* InI, sheet, +0.8% biaxial strain in its plane: GGA-PBE computed min. direct gap 2.004 eV
* MgZnO2 [P4/mmm], -0.75% biaxial strain in the (001) plane: GW (G₀W₀@PBE) computed min. direct gap 4.624 eV [measured: MgZnO2 (alloy, P63mc): band gap 4.5 eV (film)]
* cubic LaAlO3 [Pm-3m]: HSE06@PBE computed min. direct gap 5.347 eV [measured: LaAlO3 (perovskite, R-3c): band gap 5.6 eV]
* GeI2, 2D slab: MS2 computed min. direct gap 2.727 eV
* NaS2 [I-42d]: PBE+D3(BJ) computed min. direct gap 1.995 eV
* ZrO2 [P42/nmc]: GW (G₀W₀@PBE) computed min. direct gap 5.579 eV [measured: ZrO2 (tetragonal, P42/nmc): smallest direct gap 5.87 eV (film, nanostructure, 5 nm layers in Al2O3 nanolaminate, Al2O3 absorption subtracted, optical transmission and reflection)]
* Ga2AlP3 [P3m1]: GLLB-SC computed min. direct gap 3.122 eV
* NaLaZn2Cd2P4 [Pm], +3% uniaxial strain along [010]: HSE06@PBE computed min. direct gap 1.108 eV
* ZnTiO3 [Pna21], +1.5% biaxial strain in the (001) plane: HSEsol computed min. direct gap 4.429 eV [measured: unstrained ZnTiO3 (R-3): band gap 3.1 eV]
* AlAsO4 [P3121], +1.6% uniaxial strain along [0001], other dimensions held: GGA-PBE computed min. direct gap 3.830 eV
* GaTe, 2D slab, +1.5% biaxial strain in its plane: GGA-PBEsol computed min. direct gap 1.649 eV
* ScInN2 [P4/mmm]: WC+SOC computed min. direct gap 0.606 eV
* MgBeO2 [P3m1], +0.5% uniaxial strain along [1-100]: HSE06@PBE computed min. direct gap 6.282 eV
* SnO, 2D slab, +0.8% biaxial strain in its plane: GLLB-SC computed min. direct gap 4.589 eV
* Hf2Se3S, 2D slab, +1.6% uniaxial strain along a shortest lattice vector: GGA-PBEsol computed min. direct gap 0.614 eV
* KBiTi2O6 [P4/mmm]: GGA-PBEsol computed min. direct gap 2.155 eV [measured: K0.5Bi0.5TiO3 (alloy, P4mm): optical gap 3.01 eV (ceramic, direct-gap Tauc plot, UV-visible Tauc plot)]
* Zr2TiSiO8 [I-4m2], +2% biaxial strain in the (001) plane, other dimensions held: B3LYP computed min. direct gap 5.358 eV
* LaYAl2O6 [R32], -0.5% uniaxial strain along [0001]: TPSS computed min. direct gap 4.722 eV
* InAlN2 [P-4m2], on the lattice of GaAlN2: GGA-PBEsol computed min. direct gap 1.768 eV [measured: Al0.5In0.5N (alloy, wurtzite, P63mc): optical gap 2.56 eV (film, sputtered on sapphire, degenerate n-type 10^20-10^21 cm-3, Burstein-Moss shifted)]
* CuInBr4 [C2/m]: LDA computed min. direct gap 0.488 eV
* SnGe3O8 [Immm]: HSE computed min. direct gap 2.651 eV
* LuGaO3 [P63/mmc], -0.5% biaxial strain in the (0001) plane: LDA computed min. direct gap 2.706 eV
* GeSi3C3Sn [C2], +4.5% biaxial strain in the (001) plane, other dimensions held: PBEsol0 (remark: doubtful: the step to a band edge, which was taken from another method's bands, may not hold here) computed min. direct gap 1.696 eV
* AgAuO [Cmme], +2.4% uniaxial strain along [100]: PBE0@PBE computed min. direct gap 2.445 eV